Calculations on orthorhombic FeGaIn in Pmmm, orthorhombic (spins alternating (010) planes) with r2SCAN yield a magnetization M of 0.0 μ_B/atom.
Calculations on tetragonal Cu<sub>4</sub>S<sub>3</sub>Se in P-4m2, tetragonal with PBEsol yield a C<sub>33</sub> of 102.7 GPa, a C<sub>44</sub> of 22.68 GPa, a ν<sub>H</sub> of 0.427, a v<sub>L</sub> (polycrystal) of 4.702 km/s, a transverse elastic wave velocity in the polycrystal of 1.679 km/s and a Debye characteristic temperature from elastic data of 218.6 K.
With PBEsol, we obtain for tetragonal Ru<sub>4</sub>Ta in I4/m, tetragonal a mean atomic volume of 14 Å^3/atom.
Calculations on cubic NpP in Fm-3m, cubic with PBEsol+SOC yield a largest on-site spin moment of 2.820 μB and a maximum absolute site-resolved orbital moment m<sub>orb</sub> of 3.337 μB. In the lab, it shows an ordered moment of 1.8 μB (NaCl type, for Np, smaller of two moments in 3+3- structure).
Calculations on Ti2Pd2GeSi in Pmc21 with PET-OMat-S (machine-learned potential) yield a bulk modulus K of 156 GPa.
With PET-OMat-S (machine-learned potential), we obtain for hexagonal Cd<sub>4</sub>GaN<sub>2</sub>Zn in P-6m2, hexagonal a C<sub>11</sub> of 79.49 GPa, a C<sub>12</sub> of 36.54 GPa, a C<sub>13</sub> of 46.26 GPa, a C<sub>33</sub> of 79.94 GPa and a C<sub>44</sub> of -27.17 GPa.
With BEEF-vdW, we obtain for tetragonal IrSn<sub>2</sub> in I4/mcm, tetragonal (on the lattice of CoSn2) a mean density of states in a window of roughly ±0.2 eV centred on E<sub>F</sub> of 0.302 states/eV per atom.
With EAM (force field), we obtain for monoclinic Co<sub>3</sub>Ni<sub>4</sub>Pd in Cm, monoclinic a lowest q = 0 optical phonon frequency ν<sub>opt</sub> (minus sign if imaginary) of 78.13 1/cm.
Calculations on monoclinic LaLuO<sub>9</sub>Y<sub>4</sub> in Cm, monoclinic with SCAN yield a calculated electronic band gap of 4.3 eV.
Calculations on monoclinic Na<sub>5</sub>NpO<sub>6</sub> in C2/m, monoclinic with PBEsol+D3(BJ)+SOC yield a mean atomic volume of 12 Å^3/atom. As measured, Na5NpO6 (C2/m) has a volume of 13.07 Å³/atom (298 K, diffraction).
With PBEsol, we obtain for B2 VRu in Pm-3m (started as P4/mmm) a bulk modulus K of 276 GPa.
Calculations on hexagonal O<sub>2</sub>Si in P6<sub>3</sub>22, hexagonal with MVS (remark: doubtful) yield a reciprocal of the direction-averaged inverse hole effective mass of 1.667 m_0.
With PBEsol, we obtain for trigonal La<sub>3</sub>LuO<sub>9</sub>Sc<sub>2</sub> in P3m1, trigonal a mean atomic volume of 14 Å^3/atom.
With SevenNet-l3i5 (machine-learned potential), we obtain for monoclinic K<sub>3</sub>MgO<sub>12</sub>Sb<sub>3</sub>Zn<sub>2</sub> in C2, monoclinic (remark: without LO-TO splitting) a highest Γ-point phonon frequency of 774 1/cm.
Calculations on tetragonal NbRu<sub>2</sub>Ti<sub>3</sub> in P4/mmm, tetragonal with HSE06 yield a mean density of states in a window of roughly ±0.2 eV centred on E<sub>F</sub> of 0.539 states/eV per atom, a modulus of rigidity (Hill average) of 93.13 GPa, a Young's modulus (Voigt–Reuss–Hill average) of 241.2 GPa, a C<sub>11</sub> of 400.0 GPa, a C<sub>12</sub> of 115.0 GPa and a C<sub>13</sub> of 121.6 GPa.
Calculations on Mg2Sn2PAs3 in Pm with PBEsol+D3(BJ) (remark: doubtful: it includes the strain energy of another functional's geometry) yield a total energy with respect to the C2-ordered phase of 32.92 meV/atom.
With MS1, we obtain for orthorhombic InSr in Cmcm, orthorhombic a mean density of states in a window of roughly ±0.2 eV centred on E<sub>F</sub> of 0.531 states/eV per atom, an average v<sub>F</sub> of 5.222 10⁵ m/s and a total-energy difference E − E_R-3m of -112.0 meV/atom.
With B3LYP, we obtain for rhombohedral ClOYb in R-3m, rhombohedral (-2% uniaxial strain along [11-20]) (remark: 4f levels left out) a calculated electronic band gap of 6.4 eV.
With PBEsol, we obtain for Rh3Pt5 in I-4m2 an E<sub>f</sub> of 0.0 eV atom⁻¹.
Calculations on Si2CP4 in Aea2 (+1.8% shear strain between [010] and [100]) with PET-MAD-S 1.6 (machine-learned potential) yield an E<sub>strain</sub> of -0.005 meV/atom and a shear stress τ of -0.053 GPa.
Calculations on tetragonal BaLaMn<sub>2</sub>S<sub>5</sub> in P4/mmm, tetragonal (at 8 GPa) with PBEsol+SOC yield a mean density of states in a window of roughly ±0.2 eV centred on E<sub>F</sub> of 0.363 states/eV per atom, a largest on-site spin moment of 2.872 μB and a maximum absolute site-resolved orbital moment m<sub>orb</sub> of 0.011 μB.
With HSE06, we obtain for Cs2NaYbCl6 in Fm-3m (+1.2% biaxial strain in the (001) plane) (remark: 4f levels left out) a calculated electronic band gap of 6.7 eV. Experiment gives Cs2NaYbCl6 (Fm-3m) an optical gap of 4.12 eV (nanostructure, UV-vis absorption).
Calculations on Ta3NbO5 in Cm with PBEsol yield an E<sub>f</sub> of -2.0 eV atom⁻¹.
With SevenNet-0 (machine-learned potential), we obtain for CuSe in R3m a mean atomic volume of 21 Å^3/atom. Experiment gives CuSe (P63/mmc) a volume of 19.31 Å³/atom (diffraction).